DFT results

According to r²SCAN, ordered Cs₀.₅Li₀.₅Te [P6₃/mmc, #194] (at 1.5 GPa) (remark: doubtful: so small a gap may close between the k-points) has a calculated band gap of 0.1 eV.
At the GGA-PBEsol level, Ag4Cu3Al [Pmm2] (+1% biaxial strain in the (100) plane) shows a calculated band gap of 0.0 eV.
According to LDA, S3 Se1 Ti1 W1 [Cm, #8] has a calculated band gap of 0.0 eV.
When GaP (zincblende, F-43m) is measured, the band gap is 2.27 eV (300 K, indirect). According to HSE06@PBE, GaP [Pa-3] has a calculated band gap of 0.9 eV.
According to GGA-PBEsol, Al5 Ir1 Ni2 Ru2 [P4mm, #99] (+2.25% biaxial strain in the (001) plane) has a calculated band gap of 0.0 eV.
According to r²SCAN, Ag1 Tl1 [P4/mmm, #123] (on the lattice of AgCd) (remark: doubtful: it relaxed to a cell whose proportions differ from the given one's by over 8%) has a calculated band gap of 0.0 eV.
According to RPBE, Cd1 Mg2 Pb1 [Pmm2, #25] (-3% biaxial strain in the (100) plane) has a calculated band gap of 0.0 eV.
At the GGA-PBE level, WSeO6 [P4mm] (on the lattice of WMoO6) shows a calculated band gap of 0.0 eV.
According to PW91, ordered AlP₀.₂₅Sb₀.₇₅ [Cmmm, #65] has a calculated band gap of 0.0 eV.
At the GGA-PBEsol level, Al1 Co1 Ni1 [I4mm, #107] shows a calculated band gap of 0.0 eV.
According to WC, Nb1 Si4 Ta1 V2 [Pmmm, #47] (at 4 GPa) has a calculated band gap of 0.0 eV.
According to GGA-PBEsol, Al2 Ga4 N3 P3 [P3m1, #156] (+1% biaxial strain in the (0001) plane) has a calculated band gap of 0.0 eV.
According to HSE06@PBE, AsB3O6 [C2] (+3% uniaxial strain along [001]) has a calculated band gap of 5.9 eV.
At the GGA-PBEsol level, CoNiCu [Imm2] (-1.5% biaxial strain in the (100) plane) shows a calculated band gap of 0.0 eV.
At the GGA-PBEsol level, RhCo4 [R-3m] (+1% uniaxial strain along [0001]) shows a calculated band gap of 0.0 eV.
At the RPBE level, B20 CoSi [P2₁3, #198] (at 12 GPa) shows a calculated band gap of 0.0 eV.
According to TPSS, an ultrathin sheet of Bi3 S1 Sb3 Se2 Te6 has a calculated band gap of 1.0 eV.
As measured, PbFCl (P4/nmm) has a band gap of 5.2 eV (single crystal, reflection spectroscopy). At the HSE level, matlockite (PbFCl) [P4/nmm] shows a calculated band gap of 4.5 eV.
At the LDA level, Hf1 Sn1 Te4 [P3m1, #156] shows a calculated band gap of 0.0 eV.
At the GGA-PBE level, C2 In2 K1 Tl1 [P-6m2, #187] shows a calculated band gap of 0.0 eV.
At the r2SCAN+D3(BJ) level, In3AlP3As [Pmmm] shows a calculated band gap of 0.0 eV.
According to LDA, ordered In₀.₂₅Ga₀.₇₅Se [P3m1, #156] has a calculated band gap of 0.4 eV.
According to r²SCAN, Mg1 O4 Sn2 [R3m, #160] has a calculated band gap of 0.0 eV.
According to GGA-PBEsol, SnCdO2 [P4mm] has a calculated band gap of 0.5 eV.